ordered Al₂As₀.₅Sb₀.₅Bi (space group P2/m, no. 10)
functional: rev-vdW-DF2
remark: doubtful
DOS near E_F (about ±0.2 eV): 0.504 states/eV per atom

Ge₂MgPdSr (space group I4̄m2, no. 119), +3% [100]/[001] shear strain
functional: DFT (LDA)
DOS near E_F (about ±0.2 eV): 0.343 states/eV per atom

C₂CrMoTaV (space group P4mm, no. 99)
functional: MS2
DOS near E_F (about ±0.2 eV): 0.506 states/eV per atom

TiRh3 (space group Pm-3m), -1.5% uniaxial strain along [111]
functional: DFT (PBEsol)
DOS near E_F (about ±0.2 eV): 0.896 states/eV per atom
average v_F: 4.146 10⁵ m/s
ΔE vs. the undeformed cell: 4.572 meV per atom
applied uniaxial stress (σ > 0 for tension): -7.205 GPa

AlB₃N₃Sb (space group R3m, no. 160)
functional: DFT (PBEsol)
DOS near E_F (about ±0.2 eV): 0.125 states/eV per atom

AlAs₃Ga₄N₂ (space group R3m, no. 160), (0001) biaxial strain, ε = +0.5%
functional: r²SCAN+D3(BJ)
DOS near E_F (about ±0.2 eV): 0.092 states/eV per atom

Rh2CuGe (space group Fm-3m)
functional: DFT (LDA)
DOS near E_F (about ±0.2 eV): 0.376 states/eV per atom
average v_F: 5.316 10⁵ m/s

RhZnZr₂ (space group Fm3̄m, no. 225)
functional: DFT (r2SCAN)
DOS near E_F (about ±0.2 eV): 0.908 states/eV per atom
average v_F: 3.446 10⁵ m/s

F₂FeO₂Sr₂ (space group I4/mmm, no. 139)
functional: optB88-vdW
DOS near E_F (about ±0.2 eV): 0.348 states/eV per atom
spin polarization around the Fermi energy: -76.79 %
maximum local spin moment: 2.905 Bohr magnetons

V4W (space group R-3m)
functional: optB88-vdW
DOS near E_F (about ±0.2 eV): 1.462 states/eV per atom

Hg₃Ni₂Zr (space group P6/mmm, no. 191)
functional: DFT (r2SCAN)
DOS near E_F (about ±0.2 eV): 0.677 states/eV per atom

BFe (space group Cmcm, no. 63), +2.25% [100]/[001] shear strain
functional: DFT (LDA)
DOS near E_F (about ±0.2 eV): 0.815 states/eV per atom
average v_F: 2.710 10⁵ m/s
spin polarization around the Fermi energy: -46.49 %
maximum local spin moment: 1.396 Bohr magnetons
ΔE vs. the undeformed cell: 2.855 meV per atom
tangential stress: 5.343 GPa
experiment: unstrained BFe (Pnma): ordered moment = 1.1 μB (for Fe, 4 K, magnetisation)